DFT results

GGA-PBEsol run on CdHfSi2O7 (space group C2), -1.6% biaxial strain in the (100) plane finished: CBM effective mass = 0.47 mₑ
optB88-vdW run on Cd5S3Se2 (space group R3m) finished: volume per atom = 27 A^3/atom
GGA-PBE run on Hg2ZnSTe2 (space group P3m1), fixed Cd2ZnSTe2 cell finished: ⟨dNN⟩ = 2.665 Å, average of the 4 shortest interatomic distances from the Hg site = 2.778 Å
WC run on TaNbCo4 (space group P-3m1), (0001) biaxial strain, ε = +2% finished: density of states within about 0.4 eV of the Fermi energy = 1.466 states/eV per atom, degree of spin polarisation around EF = -11.42 %, max. atomic spin moment ms = 1.115 μ_B
PET-MAD-S 1.6 (machine-learned potential) run on CdZnTe2 (space group P3m1), uniaxial ε_[11-20] = +1.5%, ε⊥ = 0 finished: min. optical phonon freq. at Γ (imag. as negative) = 34.19 cm^-1
GGA-PBE run on Fe2S3 (space group R-3c), +0.8% biaxial strain in the (0001) plane finished: theoretical electronic band gap = 0.0 eV
MEAM (force field) run on 2H-SiC (space group P63mc), started as wurtzite finished: ΔE (vs. R3m phase) = 4.74 meV atom⁻¹
GGA-PBE run on LaTaO4 (space group P-4m2) finished: volume per atom = 13 A^3/atom [expt.: LaTaO4 (Cmc21): volume = 13.63 Å³/atom (diffraction)]
LAK run on TiSi2O6 (space group C2), uniaxial strain ∥ [010]: +1% (remark: doubtful) finished: CBM effective mass = 7.11 mₑ
PET-OMat-S (machine-learned potential) run on hcp La (space group P63/mmc), -0.8% biaxial strain in the (0001) plane finished: volume per atom = 37 A^3/atom [expt.: unstrained La (Fm-3m): volume = 37.03 Å³/atom (diffraction)]
revPBE+D3 run on MgZn2SeTe2 (space group P3m1) finished: volume per atom = 28 A^3/atom
r2SCAN meta-GGA run on SrCaBi (space group I4/mmm) (remark: doubtful: it includes the strain energy of another functional's geometry) finished: E_form = -0.8 eV atom⁻¹
DFT-LDA run on Li6CuAl (space group P-6m2) finished: density of states within about 0.2 eV of the Fermi energy = 0.375 states/eV per atom
mBJ run on Sc3Ga3WO12 (space group R3) finished: theoretical electronic band gap = 4.2 eV
GGA-PBE run on SnSi2O6 (space group C2), +1% uniaxial strain along [100] finished: maximum distance from Si to its first-shell neighbors = 1.642 Å, mean transverse strain ε_trans = -0.230 %
GGA-PBEsol run on CsNbO3 (space group P4mm) (remark: doubtful: it includes the strain energy of another functional's geometry) finished: E_form = -2.5 eV atom⁻¹
GGA-PBE run on TiPtSi2 (space group Pmn21), (100) biaxial strain, ε = -3% finished: density of states within about 0.2 eV of the Fermi energy = 0.478 states/eV per atom, strain energy = 17.61 meV atom⁻¹, mean in-plane stress (negative in compression) = -6.741 GPa
GGA-PBE run on LiRuGa2 (space group Fm-3m) finished: elastic stiffness constant C44 = 85.11 GPa, Poisson's ratio (Hill) = 0.334
DFT-LDA run on Sn2SrTi3O9 (space group Cmmm), at a pressure of 4 GPa finished: volume per atom = 11 A^3/atom
DFT-LDA run on Cs2TlBiF6 (space group Fm-3m) (remark: without LO-TO splitting) finished: highest Γ-point phonon frequency = 470 cm^-1
DFT-LDA run on W2MoSi6 (space group C222), -1.5% uniaxial strain along [100] finished: theoretical electronic band gap = 0.0 eV
MEAM (force field) run on Mn3Fe8Co (space group R32), uniaxial strain ∥ [1-100]: -1.5% finished: volume per atom = 12 A^3/atom
GGA-PBEsol run on GeSi5C6 (space group P3m1) finished: volume per atom = 11 A^3/atom
HSE06 hybrid DFT run on 2H-ScCuO2 (space group P63/mmc), +0.8% biaxial strain in the (0001) plane (remark: doubtful: the step to a band edge, which was taken from another method's bands, may not hold here) finished: theoretical direct band gap = 3.881 eV [expt.: unstrained ScCuO2 (3-layer polytype, R-3m): optical gap = 3.88 eV (powder, UV-vis absorption spectra)]
GGA-PBEsol run on Cu2InGaO4 (space group P-3m1) finished: E_form = -1.2 eV atom⁻¹
PET-OMat-S+D3(BJ) (machine-learned potential) run on HfSi5N8 (space group Pm) (remark: without LO-TO splitting) finished: highest Γ-point phonon frequency = 1097 cm^-1
GGA-PBE run on trirutile-type Li2TiF6 finished: bulk modulus = 48 GPa
r²SCAN+D4 run on MgBe2N2 (space group P-3m1) finished: min. optical phonon freq. at Γ (imag. as negative) = 334.4 cm^-1, mean clamped-ion dielectric constant = 4.355, directionally averaged long-wavelength refractive index = 2.087, ne − no = 0.060
PET-OMat-S (machine-learned potential) run on Sn3S2Se (space group P-3m1) finished: bulk modulus = 53 GPa
PET-OMAD-S+D3(BJ) (machine-learned potential) run on alpha-BeCl2 (space group Ibam) finished: volume per atom = 21 A^3/atom [expt.: volume = 22.58 Å³/atom (diffraction)]
GGA-PBEsol run on ZrSnSe4, ultrathin sheet, ε_biax = +0.8% in plane finished: ⟨dNN⟩ = 2.689 Å, out-of-plane distance between the outermost atoms = 3.169 Å, shortest Se–X distance (X in the first shell) = 2.679 Å, maximum distance from Se to its first-shell neighbors = 2.788 Å
GGA-PBEsol run on Sn3GeO8 (space group Pmmm) finished: CBM effective mass = 0.18 mₑ